r²SCAN run on Tm₂Ni₂Pb (Cmmm) finished: volume = 19.9 Å³/atom
HSEsol run on AgMg₁₅Si₁₆O₄₈ (Cmm2) finished: density = 4.36 g/cm³, energy above competing phases = 216 meV/atom
HSE06 run on Ba₁₆Hf₁₅SiO₄₈ (Fm3̄m), no spin finished: volume = 14.3 Å³/atom
r²SCAN run on La₂Ti₂SiO₉ (P2₁/c) finished: volume = 13.1 Å³/atom; vs expt.: La2Ti2SiO9 (C2/m): volume 12.42 Å³/atom (diffraction)
HSEsol run on ordered Mg₀.₂₅Cd₀.₅Zn₀.₂₅Te (I4̄) finished: volume = 32.2 Å³/atom
GGA-PBEsol run on ScVGe (I4/mmm) finished: volume = 16.5 Å³/atom
r²SCAN run on IrAl₃ (P6₃/mmc), (202̄1)-oriented surface finished: work function = 4.04 eV
r²SCAN run on MnRh₄Ge₂ (R3̄m), (112̄0)-oriented surface finished: work function = 4.61 eV
r²SCAN run on LaPO (P2₁/m), (111̄)-oriented surface finished: work function = 3.31 eV
GGA-PBEsol run on Sc₂GeN (P6₃/mmc) finished: density = 4.89 g/cm³, energy above competing phases = 55 meV/atom, states at Fermi level = 0.28 per eV per atom
HSE06 run on Ba3Ca2Si2N6 (C2/c) finished: formation energy = -1.06 eV/atom
a hydrogen-like model (on r²SCAN's band mass) run on Cu₂ZnSiTe₂Se₂ (C2), Li_{Zn} (remark: a hydrogen-like estimate) finished: defect's acceptor level, above the valence-band top = 0.05 eV, defect's deepest level, from the nearer band edge = 0.05 eV
r²SCAN run on Pd3Pt2 (I4/mmm), (107) surface finished: work function = 5.23 eV
HSE06 run on Tb₃Si₂S₈I (C2/c) (remark: 4f levels left out) finished: computed least direct gap = 3.38 eV, computed band gap with spin-orbit coupling = 3.28 eV
r²SCAN run on σ-Ta₁₁Pt₄, (301)-oriented surface finished: surface energy = 2.85 J/m2
r²SCAN+rVV10 run on Te₁₇Se₁₂ (P1) finished: density = 5.14 g/cm³, energy above competing phases = 124 meV/atom, cohesive energy = 2.48 eV/atom